trigonal Y2NAs in P3m1, No. 156; GGA-PBEsol; cell volume per atom: 24.0 Å3/atom
rhombohedral ordered AgTa0.5Nb0.5O3 in R3, No. 146; GGA-PBE; cell volume per atom: 12.6 Å3/atom
Nb2AlC MAX phase in P63/mmc, No. 194; r2SCAN meta-GGA; cell volume per atom: 14.5 Å3/atom
NaLiBa6N2 in P-6m2, +2% biaxial strain in the (0001) plane; GGA-PBEsol; cell volume per atom: 42.0 Å3/atom
HfTaTiVSi8 in Cm, +2% uniaxial strain along [010]; MACE-MPA-0 (machine-learned potential); cell volume per atom: 14.7 Å3/atom
rock-salt AgCl in Fm-3m, No. 225; r2SCAN+D3(BJ); cell volume per atom: 20.8 Å3/atom; vs experiment: volume = 21.33 Å³/atom (diffraction)
4H-Ge in P63/mmc; GFN1-xTB (tight binding); cell volume per atom: 24.4 Å3/atom; vs experiment: Ge (Fd-3m): volume = 22.64 Å³/atom (298 K, diffraction)
cubic WSe3 in Pm-3m, No. 221; GGA-PBEsol; cell volume per atom: 29.2 Å3/atom
trigonal ZrGeSi2O8 in P3, No. 143, at 4 gigapascals; MACE-MPA-0 (machine-learned potential); cell volume per atom: 17.0 Å3/atom
hexagonal Au2AgSn in P-6m2, No. 187; SevenNet-l3i5 (machine-learned potential); cell volume per atom: 20.0 Å3/atom
cubic Pd3Ir in Pm-3m, No. 221; SevenNet-l3i5 (machine-learned potential); cell volume per atom: 15.2 Å3/atom
rock-salt BaS, +1.5% (001) biaxial strain; WC; cell volume per atom: 32.8 Å3/atom; vs experiment: unstrained BaS (Fm-3m): volume = 32.58 Å³/atom (diffraction)
monoclinic ordered Sn0.25Ge0.75Se0.25Te0.75 in Cm, No. 8, +1% (001) biaxial strain; GGA-PBE; cell volume per atom: 28.5 Å3/atom
trigonal InAl5N5Sb in P3m1, No. 156, -1% (0001) biaxial strain; r2SCAN meta-GGA; cell volume per atom: 13.7 Å3/atom
monoclinic MoTiSe3Te in P21/m, No. 11, +0.5% [100] uniaxial strain; rev-vdW-DF2; cell volume per atom: 22.3 Å3/atom
rhombohedral ordered Ga0.8Al0.2P0.2As0.8 in R3m, No. 160, -2% (0001) biaxial strain; GFN1-xTB (tight binding); cell volume per atom: 22.5 Å3/atom
tetragonal GeF2 in P42/mnm, No. 136; rev-vdW-DF2; cell volume per atom: 15.8 Å3/atom; vs experiment: GeF2 (P212121): volume = 16.73 Å³/atom (diffraction)
hexagonal TiMo2VS8 in P-6m2, No. 187; PBE+D3(BJ); cell volume per atom: 17.3 Å3/atom
hexagonal AlBNP in P-6m2, No. 187; PBE+D3(BJ); cell volume per atom: 14.0 Å3/atom
tetragonal CsLiZnF4 in P4/mmm, No. 123, at 2 gigapascals; PET-OMAD-S (machine-learned potential); cell volume per atom: 15.4 Å3/atom
trigonal In2GaAs3 in P3m1, No. 156; MACE-MPA-0 (machine-learned potential); cell volume per atom: 27.8 Å3/atom
cubic RhSn in P213, No. 198; GGA-PBEsol (remark: doubtful: the pseudopotential, basis or grid may have caused an error); cell volume per atom: 17.8 Å3/atom; vs experiment: volume = 16.92 Å³/atom (diffraction)
Ba2AuInCl8 in P4mm, at 2 GPa; PBE+D3(BJ); cell volume per atom: 25.7 Å3/atom
cubic MgTb4Co in F-43m, No. 216; GGA-PBE; cell volume per atom: 26.1 Å3/atom
wurtzite ZnS in P63mc, No. 186, +2% (0001) biaxial strain; PBEsol+D3(BJ); cell volume per atom: 19.2 Å3/atom; vs experiment: unstrained ZnS (P63mc): volume = 19.81 Å³/atom (diffraction)
NaLiSb2Se4 in Pmm2; PET-OMAD-S (machine-learned potential); cell volume per atom: 24.0 Å3/atom
orthorhombic Ca2SnO4 in Pbam, No. 55; PET-MAD-S 1.6+D3(BJ) (machine-learned potential); cell volume per atom: 12.9 Å3/atom; vs experiment: volume = 13.02 Å³/atom (diffraction)
tetragonal TiWAl6 in P4/mmm, No. 123, -2.4% (001) biaxial strain; EAM (force field); cell volume per atom: 16.7 Å3/atom
orthorhombic ordered Ga1.5Al0.5NP in Cmm2, No. 35, +1.2% (001) biaxial strain; MACE-MPA-0 (machine-learned potential); cell volume per atom: 15.9 Å3/atom
tetragonal Li2NbSe2 in P-4m2, No. 115, P-4m2 ordered phase, 33% dissimilar pairs; r2SCAN meta-GGA; cell volume per atom: 20.4 Å3/atom
tetragonal ordered K0.5Na0.5AlTe2 in I422, No. 97, -1.5% [001] uniaxial strain; PET-OMAD-S (machine-learned potential); cell volume per atom: 29.3 Å3/atom
tetragonal TiNiSi2 in P4/mmm, No. 123, -1% (001) biaxial strain; GGA-PBEsol; cell volume per atom: 12.3 Å3/atom